Formula	Space group	Case	Method	Remark	Result	experiment
TaNbN2 (tantalum niobium nitride)	Imm2, orthorhombic	-	PET-OMAD-S (machine-learned potential)	-	volume per atom 10.7 Å3/atom	-
cesium hexafluorobismuthate (CsBiF6)	R-3, rhombohedral	-	DFT (PBE)	-	a 8.247 Å; lattice parameter c 8.469 Å; ρ_calc 4.552 g/cm^3; mean nearest-neighbour (NN) spacing 2.184 Å; minimum distance from Cs to its nearest neighbors 3.191 Å; longest Cs–X distance (X = first-shell neighbor) 3.440 Å	a = 7.93, c = 8.274 Å (diffraction)
Ca2ScNbO6 (calcium scandium niobium oxide)	P4/mmm, tetragonal	-	HSEsol	-	calculated E_g^dir 2.713 eV	-
layered perovskite Li2SrTa2O7	I4/mmm, tetragonal	-	DFT (PBEsol)	-	CBM effective mass 0.41 m_e	-
HfNb5N6 (hafnium niobium nitride)	P-6m2, hexagonal	+2.4% axial strain in the [11-20] direction	DFT (PBEsol)	-	volume per atom 10.7 Å3/atom	-
Pt2NiGe2	Amm2	-	DFT (r2SCAN)	-	electronic density of states near the Fermi level (within about 0.2 eV) 0.399 states/eV per atom	-
HfTi4Nb2N7 (hafnium titanium niobium nitride)	R3m, rhombohedral	-	DFT (r2SCAN)	doubtful: it includes the strain energy of another functional's geometry	heat of formation -1.69 eV per atom	-
CuMnSb (copper manganese antimonide)	I-4m2, tetragonal	-1.5% axial strain in the [100] direction	DFT (PBEsol)	-	volume per atom 17.7 Å3/atom	-
vanadium mononitride (VN)	I4/mmm, tetragonal	-	DFT (PBE)	-	calculated electronic band gap 0.00 eV	VN (NaCl type, Fm-3m): band gap 0 eV (a metal, no gap)
NaSbF4	R-3m	-	WC	-	calculated E_g^dir 3.655 eV	-
gallium(III) nitride (GaN)	-	-	DFT (PBEsol)	-	heat of formation -0.75 eV per atom	formation enthalpy -37.7 kcal/mol (N2 equilibrium pressure)
WMo3S8 (tungsten molybdenum sulfide)	Imm2, orthorhombic	+3% (010) biaxial strain, out-of-plane dimension fixed	GFN1-xTB (tight binding)	-	direction-averaged hole mass m_h (harmonic mean) 1.204 m_e	-